Simulation summary

Q: What does r²SCAN give for monoclinic FePSe (space group No. 14)?
A: The atomic volume is 14.5 Å^3/atom.

Q: What does r²SCAN give for rhombohedral Y$_2$NbRu$_3$ intermetallic (space group No. 166)?
A: The atomic volume is 18.7 Å^3/atom.

Q: What does r²SCAN give for TiRh5Ir4 (space group C2/m)?
A: The atomic volume is 14.0 Å^3/atom.

Q: What does r²SCAN+rVV10 give for triclinic CrF$_3$Na$_3$O$_3$ (space group No. 1)?
A: The atomic volume is 12.1 Å^3/atom.

Task: estimate the r²SCAN result for monoclinic BaSSn$_2$Te$_2$ (space group No. 6).
Answer: atomic volume 33.6 Å^3/atom

Task: estimate the r²SCAN+rVV10 result for rhombohedral Br$_3$SbZn$_3$ (space group No. 160).
Answer: atomic volume 28.1 Å^3/atom

Q: What does GGA-PBEsol give for cubic Pt$_{12}$ZnGa$_3$ intermetallic (space group No. 229)?
A: The atomic volume is 14.7 Å^3/atom.

Task: estimate the r²SCAN+U result for Gd2MgFeO6 (space group R-3).
Answer: atomic volume 10.9 Å^3/atom

Task: estimate the r²SCAN result for orthorhombic barium silver copper sulfide (BaAg$_3$CuS$_3$) (space group No. 63).
Answer: atomic volume 21.5 Å^3/atom

Q: What does r²SCAN give for MgPdPtSn2 (space group P3m1)?
A: The atomic volume is 19.8 Å^3/atom.

Task: estimate the r²SCAN result for cubic tantalum silicide (TaSi) (space group No. 198).
Answer: atomic volume 15.8 Å^3/atom

Q: What does HSE give for orthorhombic Li$_2$GeO$_3$ (lithium metagermanate) (space group No. 36)?
A: The atomic volume is 10.6 Å^3/atom.
In the lab, Li2GeO3 (Cmc21) shows a volume of 10.66 Å³/atom (diffraction).

Q: What does r²SCAN give for trigonal lithium magnesium palladium germanide (Li$_3$Mg$_2$Pd$_3$Ge$_3$) (space group No. 156)?
A: The atomic volume is 15.4 Å^3/atom.

Task: estimate the GGA-PBEsol result for La3YSb2 (space group P-4m2).
Answer: atomic volume 31.0 Å^3/atom

Task: estimate the r²SCAN result for monoclinic yttrium titanium vanadium oxide (YTiVO$_6$) (space group No. 14).
Answer: atomic volume 11.0 Å^3/atom

Task: estimate the r²SCAN+rVV10 result for orthorhombic calcium iridium germanide (Ca$_2$Ir$_2$Ge) (space group No. 71).
Answer: atomic volume 20.2 Å^3/atom

Task: estimate the GGA-PBEsol result for CaRhSi2 (space group Cmcm).
Answer: atomic volume 17.8 Å^3/atom

Task: estimate the r²SCAN result for Pt4Be3 (space group I4/mmm).
Answer: atomic volume 11.9 Å^3/atom

Q: What does r²SCAN give for hexagonal gold tantalum sulfide (AuTaS$_2$) (space group No. 187)?
A: The atomic volume is 18.6 Å^3/atom.

Task: estimate the r²SCAN result for hexagonal K$_2$ReH$_9$ (potassium enneahydridorhenate) (space group No. 189).
Answer: atomic volume 12.0 Å^3/atom
Experiment gives it a volume of 12.23 Å³/atom (diffraction).

Q: What does r²SCAN+rVV10 give for monoclinic bismuth copper mercury sulfide (BiCuHgS$_3$) (space group No. 7)?
A: The atomic volume is 22.9 Å^3/atom.

Task: estimate the r²SCAN+rVV10 result for trigonal sodium palladium bromide (Na$_2$PdBr$_6$) (space group No. 162).
Answer: atomic volume 29.5 Å^3/atom

Q: What does r²SCAN give for rhombohedral barium tin hydride (Ba$_2$SnH$_6$) (space group No. 166)?
A: The atomic volume is 17.1 Å^3/atom.

Q: What does r²SCAN give for tetragonal lithium calcium copper nitride (LiCaCu$_2$N$_2$) (space group No. 115)?
A: The atomic volume is 13.2 Å^3/atom.

Task: estimate the HSE result for trigonal CdO$_6$SbTa (space group No. 149).
Answer: atomic volume 12.9 Å^3/atom

Task: estimate the r²SCAN result for cubic Ti$_3$Sn intermetallic (space group No. 223) (spin polarization neglected).
Answer: atomic volume 17.9 Å^3/atom

Task: estimate the r²SCAN+rVV10 result for tetragonal Po$_6$Rb$_2$Tl (space group No. 139).
Answer: atomic volume 42.6 Å^3/atom

Task: estimate the r²SCAN result for orthorhombic TaNb intermetallic (space group No. 67).
Answer: atomic volume 18.0 Å^3/atom

Q: What does r²SCAN give for rhombohedral F$_6$GeHg$_3$ (space group No. 166)?
A: The atomic volume is 20.1 Å^3/atom.

Q: What does r²SCAN+rVV10 give for orthorhombic CsI$_2$Br (cesium diiodobromide) (space group No. 36)?
A: The atomic volume is 45.2 Å^3/atom.

Q: What does r²SCAN+rVV10 give for hexagonal K$_2$NaBi intermetallic (space group No. 194)?
A: The atomic volume is 38.7 Å^3/atom.

Q: What does r²SCAN give for Sr2TaSbO6 (space group C2/m)?
A: The atomic volume is 14.3 Å^3/atom.